When a (11-20)-oriented surface of InAgAu3 (space group P3m1) (6.9 Å thick) is calculated with DFT-r2SCAN, the computed band gap is 0.0 eV.

We ran DFT-PBE on NbSe2 (space group P63/mmc) (remark: doubtful: it includes the strain energy of another functional's geometry) and found that its E_f is -0.9 eV per atom.

We ran DFT-r2SCAN on a (11-20)-cut slab of AsP (approximately 9 Å thick, with Sb on the outermost As sites) (remark: doubtful: the cells may differ in a second way, such as a distortion that only some of them made, so their differences needn't come from the stated change) and found that its average DOS within approximately ±0.2 eV of the Fermi level is 0.102 states/eV per atom.

When a Te_I center in matlockite-type BaFI (space group P4/nmm) (site fraction 1/8) is calculated with DFT-PBEsol (remark: doubtful: it includes the strain energy of another functional's geometry), the substitution energy E_sub is 2.7 eV.

When an In_Mg center (next to 10 Mg and 2 Pb) in PbMg5 (space group P-62m) (site fraction 1/30) is calculated with optB88-vdW (remark: doubtful: it includes the strain energy of another functional's geometry), the substitution energy E_sub is -0.1 eV.

When a two-dimensional crystal of WSeTe (space group P-3m1) (2-layer slab) is calculated with HSE06@PBE, the electron affinity (EA) is 3.8 eV.

Experimentally, bulk BeO (P63mc) has a band gap of 10.6 eV. We ran DFT-r2SCAN on a (110)-oriented surface of beryllium oxide (space group P4_2/mnm) (8.2 Å thick) (remark: doubtful: the cell's symmetry or starting geometry may have kept it from a lower structure) and found that its computed band gap is 2.5 eV.

We ran DFT-PBEsol on a (0001)-oriented surface of Ti3Zn2O8 (space group R-3m) (14.1 Å thick) and found that its electron affinity (EA) is 4.4 eV.

We ran DFT-r2SCAN on the (110) surface of VWGe2Si2 (space group P4/mmm) (9.1 Å film) and found that its ⟨dNN⟩ is 2.536 angstrom, its distance between the top and bottom atomic planes of the slab is 7.156 angstrom and its smallest interatomic separation is 2.384 angstrom.

When NbTi2CN2 (space group P-3m1) is calculated with DFT-PBE, the lattice parameter a is 3.055 angstrom and the unit-cell edge length c is 7.562 angstrom.

When a neutral Al_In center in AlInPSb (space group R3m) (28-atom simulation cell) is calculated with DFT (LDA), the average DOS within approximately ±0.4 eV of the Fermi level is 0.088 states/eV per atom.

We ran DFT-PBE on a C_N center (site 1 of 3) in InAlSc4N6 (space group C2) (site fraction 1/24) (remark: doubtful) and found that its total magnetic moment per cell is 0.486 Bohr magnetons and its maximum spin magnetic moment on a single atom is 0.125 Bohr magnetons.

When CdPbCs2Br6 (space group P4/mmm) is calculated with DFT-PBE, the average electron effective mass is 0.30 mₑ.

We ran DFT-PBE on the (100) surface of LaCu2Ge2 (space group I4/mmm) (8.4 Å film) and found that its WF is 3.9 eV.

As measured, GeS (orthorhombic layered, Pnma) has an ionisation energy of 5.74 eV (XPS). When a two-dimensional crystal of α-germanium monosulfide (3-layer slab) is calculated with DFT (LDA), the ionization potential is 5.1 eV.

When the (100) surface of HfVO4 (space group P-421m) (9.3 Å film) is calculated with DFT-PBEsol, the WF is 5.0 eV.

When GeSSe (space group Cc) is calculated with DFT-PBE (remark: doubtful: it includes the strain energy of another functional's geometry), the E_f is -0.3 eV per atom.

Experimentally, Al0.25Ga0.75N (alloy) has an optical gap of 4.2 eV (film, nanostructure, 10 K, approximate absorption edge, waveguide layer in GaN quantum dot heterostructure, photoluminescence excitation). We ran PBE+D3 on Sn substituting for Ga in Ga3AlN4 (space group P-43m) (8.33% Sn) and found that its computed widest gap in the density of states around EF is 1.928 eV and its computed ε(lowest unoccupied) − ε(highest occupied) is 0.000 eV.

When a neutral O interstitial in MgSn3Zn2O6 (space group Pm) (24-atom cell, from the pure elements) is calculated with PBE+D3(BJ), the defect formation energy is -3.0 eV.

When a two-dimensional crystal of arsenic trioxide (space group Fdd2) (1-layer) is calculated with PBE+D2, the electron affinity (EA) is 2.2 eV.

We ran DFT-PBEsol on a (11-20)-oriented surface of RuRe (space group R-3m) (5.4 Å thick) and found that its ⟨dNN⟩ is 2.558 angstrom, its distance between the top and bottom atomic planes of the slab is 3.702 angstrom and its smallest interatomic separation is 2.545 angstrom.

When a (100)-oriented surface of Sc2S2Se (space group I-4m2) (5.7 Å thick) is calculated with HSE06+D3(BJ) (remark: doubtful: the run may have ended in a false, metastable or unconverged electronic or spin state), the computed band gap is 0.2 eV.

When the (010) surface of Na2CoGaO4 (space group C2/m) (5.9 Å film) is calculated with DFT-PBEsol, the ⟨dNN⟩ is 1.971 angstrom, the distance between the top and bottom atomic planes of the slab is 5.048 angstrom and the smallest interatomic separation is 1.823 angstrom.

We ran DFT-PBEsol on a neutral O_i center in Ti7WN8 (space group P-3m1) (32-atom supercell, elemental reference states) and found that its defect formation energy is 1.4 eV.